Mn2GaAl (Pmmm), no spin | PBE | density of states within about 0.4 eV of the Fermi level: 1.797 states/eV per atom | energy relative to the ferromagnetic start: 464.7 meV per Mn atom
L12 Fe3Pd (Pm-3m), spins alternating (111) planes | PBEsol | density of states within about 0.4 eV of the Fermi level: 1.631 states/eV per atom | largest spin moment on one atom: 2.118 μB | energy relative to the ferromagnetic start: 143.5 meV per Fe atom
platinum diantimonide (P31m), cell parameters taken from PtBi₂ | LDA | density of states within about 0.4 eV of the Fermi level: 0.441 states/eV per atom
Co₂TaZr₂Si₃ (Cmc2₁), +1.6% biaxial strain parallel to (001), zero out-of-plane strain | PBEsol | density of states within about 0.4 eV of the Fermi level: 0.660 states/eV per atom | energy relative to the unstrained cell: 10.46 meV/atom | mean in-plane stress, positive in tension: 6.870 GPa
Nb₂Si₄C₅ (R-3m) | r²SCAN | density of states within about 0.4 eV of the Fermi level: 0.197 states/eV per atom
copper monoxide, nanosheet | WC | density of states within about 0.4 eV of the Fermi level: 0.456 states/eV per atom
Ni₅Co₄Fe₂Mn (Pmmm), +2.4% uniaxial strain parallel to [001] | r2SCAN+rVV10 | density of states within about 0.4 eV of the Fermi level: 0.691 states/eV per atom | spin polarisation near the Fermi level: -53.50 % | largest spin moment on one atom: 3.224 μB
WReS4 (Pm) | optB88-vdW | density of states within about 0.4 eV of the Fermi level: 0.284 states/eV per atom
Pb₂Si₆CGe₇ (P3m1), under 0.5 GPa pressure | vdW-DF-cx | density of states within about 0.4 eV of the Fermi level: 0.209 states/eV per atom
I (Fmmm), at 2 GPa | PBE+D3 | density of states within about 0.4 eV of the Fermi level: 0.514 states/eV per atom
NiCo₄Si₁₀ (C2/m), ε = -3.6% along [010], all other strain components zero | r²SCAN | density of states within about 0.4 eV of the Fermi level: 0.253 states/eV per atom | energy relative to the unstrained cell: 17.19 meV/atom | uniaxial stress, positive in tension: -12.37 GPa
Pb₂Ca (P6₃/mmc), cell parameters taken from CaIn₂ | rev-vdW-DF2 | density of states within about 0.4 eV of the Fermi level: 0.463 states/eV per atom
TiW₂HfSi₈ (Amm2) | PBEsol | density of states within about 0.4 eV of the Fermi level: 0.414 states/eV per atom
hexagonal iron monogermanide (P6/mmm), FM spin arrangement | revTPSS | density of states within about 0.4 eV of the Fermi level: 0.774 states/eV per atom | spin polarisation near the Fermi level: -35.21 % | largest spin moment on one atom: 1.505 μB; vs experimental value: FeGe (B35-type hexagonal kagome (CoSn type), P6/mmm): ordered moment 1.5 μB (single crystal, for Fe, neutron scattering)
Hf₂Si₄CGe₅ (P3m1) | revPBE | density of states within about 0.4 eV of the Fermi level: 0.555 states/eV per atom
AuMn (Pm-3m), ε = +1% along [001], all other strain components zero | vdW-DF | density of states within about 0.4 eV of the Fermi level: 0.625 states/eV per atom | largest spin moment on one atom: 4.214 μB | energy relative to the unstrained cell: 0.653 meV/atom | uniaxial stress, positive in tension: 1.077 GPa; vs experimental value: unstrained AuMn (body-centred tetragonal, c/a < 1, P4/mmm): ordered moment 4.2 μB (for Mn)